Crystal  Space group  System  Method  Remark  Result  experiment
La2TiMoN4  P-6m2, hexagonal  neutral molybdenum-site vacancy, 32-atom supercell, referenced to the pure elements  DFT (PBEsol)  -  formation energy 5.41 eV  -
1T-hafnium(IV) sulfide  P-3m1, trigonal  isolated sheet, 1 layer thick  PBE0@PBE  -  calculated smallest direct gap 3.823 eV  -
CoFe (11-20)  R-3m, rhombohedral  7.5 Å thick film  DFT (PBEsol)  -  mean distance to the nearest neighbour 2.391 Å; distance between the film's outermost nuclei 6.252 Å; shortest distance between two atoms 2.336 Å  -
SiO2  P6222  -  DFT (PBEsol)  doubtful  mean distance to the nearest neighbour 1.613 Å; mean distance from Si to its 4 nearest neighbours 1.613 Å  -
ordered In0.4Ga0.4Al0.2As (010)  Cm, monoclinic  6.1 Å thick film  HSE06@PBE  -  calculated smallest direct gap 1.278 eV  -
vanadium(IV) selenide (VSe2)  P-3m1, trigonal  isolated sheet, 1 layer thick  DFT-LDA  -  work function 5.27 eV  VSe2 (P-3m1): work function 5 eV (film, 1 layer, 300 K, synchrotron photoemission)
HfPt2Se5Te (010)  Cm, monoclinic  5.6 Å thick film  DFT (PBEsol)  -  work function 5.05 eV  -
MgAg2  Cmcm, orthorhombic  -  DFT (PBEsol)  -  density of states within about 0.2 eV of the Fermi level 0.324 states/eV per atom  -
zinc-blende CdSe  F-43m  -  bond-order (force field)  -  shear modulus (Hill average) 18.51 GPa; Young's modulus (Hill average) 49.70 GPa; elastic constant C11 70.54 GPa; elastic constant C12 43.46 GPa; elastic constant C44 22.83 GPa; Poisson's ratio (Hill average) 0.342  CdSe (F-43m): Young's modulus 53 GPa (film, on GaSb (211)B substrate, nanoindentation); CdSe (P63mc): shear modulus 15.29 GPa (polycrystal, 295 K, from pulse-echo speeds of sound), Poisson's ratio 0.37
A15 Nb3Ga  -  cadmium at the gallium position, dopant: Cd, 12.5%  DFT (PBEsol)  -  density of states within about 0.4 eV of the Fermi level 1.230 states/eV per atom  -
CoNi3SiGe3  Pm  -  r2SCAN+rVV10  -  density of states within about 0.4 eV of the Fermi level 0.316 states/eV per atom  -
cubic barium metatitanate  Pm-3m, cubic  -  r2SCAN meta-GGA  -  calculated band gap 2.17 eV  band gap 3.41 eV (thermal gap from high-temperature equilibrium conductivity (above 600 C), conductivity minimum vs PO2)
Zn3Ta2O8  C2/c, monoclinic  neutral tantalum antisite on the zinc site (site 1 of 2), 26-atom simulation cell  DFT (PBEsol)  -  mean outward shift of the defect site's first shell of neighbours -0.062 Å; largest shift of a host atom 0.297 Å  -
Sc3In2Ga3  P-6m2, hexagonal  -  DFT-LDA  -  density of states within about 0.4 eV of the Fermi level 0.800 states/eV per atom  -
Sc2TiSiO7 (010)  Cm, monoclinic  13.0 Å thick film  DFT (PBE)  doubtful: it includes the strain energy of another functional's geometry  surface energy 1.26 J/m2  -
ordered AlP0.75Sb0.25  R3m, rhombohedral  -  PET-OMAD-S (machine-learned potential)  -  volume 22.3 Å³/atom  -